DFT results

Within LDA, ZrTaF6 in #225 is found to have a density of states within about 0.2 eV of the Fermi energy of 0.705 states/eV per atom, a c11 of 307.9 GPa, a c12 of 19.50 GPa and a c44 of -8.66 GPa.

Within r²SCAN, ordered Hf0.75Zr0.25N in #65 (+1.5% axial strain in the [001] direction) is found to have a density of states within about 0.2 eV of the Fermi energy of 0.310 states/eV per atom.

Au was studied in r²SCAN, where its density of states within about 0.2 eV of the Fermi energy equals 0.271 states/eV per atom, its Fermi velocity averaged over the Fermi surface equals 14.21 10⁵ m/s, its Voigt–Reuss–Hill shear modulus equals 17.92 GPa, its VRH Young's modulus equals 51.75 GPa, its c11 equals 168.3 GPa and its c12 equals 147.2 GPa. Measurements on it find a shear modulus of 28 GPa (fcc, polycrystal), a Young's modulus of 78 GPa (fcc), a C11 of 192.44 GPa (single crystal, 296.5 K) and a C12 of 169.7 GPa (single crystal, 0 K).

AgAuB2C2 in #164 (under biaxial strain of -3% in the (0001) plane, other dimensions fixed) was studied in rev-vdW-DF2, where its density of states within about 0.2 eV of the Fermi energy equals 0.246 states/eV per atom, its E_strained − E_unstrained equals 45.21 meV atom⁻¹ and its mean biaxial stress (tension positive) equals -23.36 GPa.

Within PBEsol, a nanosheet of MoZrTaS6 is found to have a density of states within about 0.2 eV of the Fermi energy of 0.572 states/eV per atom and a maximum local spin moment of 0.001 Bohr magnetons.

SrTaO3 in #221 (in the unit cell of BaTaO3) was studied in r²SCAN, where its density of states within about 0.2 eV of the Fermi energy equals 0.246 states/eV per atom.

HfWMo2N4 in #10 (external pressure of 8 GPa) was studied in LDA, where its density of states within about 0.2 eV of the Fermi energy equals 0.434 states/eV per atom.

HfWO4 in #65 was studied in PBEsol, where its density of states within about 0.2 eV of the Fermi energy equals 0.723 states/eV per atom.

B2 NiZr was studied in PBE, where its density of states within about 0.2 eV of the Fermi energy equals 1.167 states/eV per atom and its Fermi velocity averaged over the Fermi surface equals 4.257 10⁵ m/s.

Within PBE, Pb4SiC3 in #156 is found to have a density of states within about 0.2 eV of the Fermi energy of 0.321 states/eV per atom.

Within r²SCAN, Li2Ga in #63 (under biaxial strain of +1.5% in the (010) plane, other dimensions fixed) is found to have a density of states within about 0.2 eV of the Fermi energy of 0.216 states/eV per atom, an E_strained − E_unstrained of 1.145 meV atom⁻¹ and a mean biaxial stress (tension positive) of 1.265 GPa.

Within vdW-DF, NbWS4 in #187 is found to have a density of states within about 0.2 eV of the Fermi energy of 0.483 states/eV per atom.

NbSnS4 in P-6m2 was studied in optB88-vdW, where its density of states within about 0.2 eV of the Fermi energy equals 0.597 states/eV per atom.

Within LDA, Co3NiGe4 in #146 (+0.8% (0001) biaxial strain) (remark: doubtful: the k-mesh, or the interpolation on it, may be too coarse) is found to have a density of states within about 0.2 eV of the Fermi energy of 0.425 states/eV per atom.

Within PBE, PdIn in #221 (external pressure of 5 GPa) is found to have a density of states within about 0.2 eV of the Fermi energy of 0.361 states/eV per atom and a Fermi velocity averaged over the Fermi surface of 10.14 10⁵ m/s.

Within PBEsol, TiWNbC2 in #160 (in the unit cell of TiWMoC2) is found to have a density of states within about 0.2 eV of the Fermi energy of 0.371 states/eV per atom.

WSiC2 in #122 (-1% (001) biaxial strain) was studied in PBEsol, where its density of states within about 0.2 eV of the Fermi energy equals 0.609 states/eV per atom, its E_strained − E_unstrained equals 2.267 meV atom⁻¹ and its mean biaxial stress (tension positive) equals -3.015 GPa.

RhAl2 in #225 was studied in WC, where its density of states within about 0.2 eV of the Fermi energy equals 0.478 states/eV per atom and its Fermi velocity averaged over the Fermi surface equals 8.043 10⁵ m/s.

Within r²SCAN, KHgCl3 in #221 (external pressure of 1 GPa) is found to have a density of states within about 0.2 eV of the Fermi energy of 0.036 states/eV per atom.

Within PBEsol, a nanosheet of AlPSe2Te2 (in the unit cell of AlVSe2Te2) is found to have a density of states within about 0.2 eV of the Fermi energy of 0.497 states/eV per atom.

BaCuTiO4 in #107 (external pressure of 8 GPa) was studied in LDA (remark: doubtful), where its density of states within about 0.2 eV of the Fermi energy equals 0.092 states/eV per atom.

ScTaPtZn in #99 was studied in PBEsol, where its density of states within about 0.2 eV of the Fermi energy equals 0.682 states/eV per atom and its Fermi velocity averaged over the Fermi surface equals 3.781 10⁵ m/s.

Within PBE, In2PbHfO4 in #164 is found to have a density of states within about 0.2 eV of the Fermi energy of 0.266 states/eV per atom.

Si4C3Ge in #8 was studied in PBE, where its density of states within about 0.2 eV of the Fermi energy equals 0.216 states/eV per atom.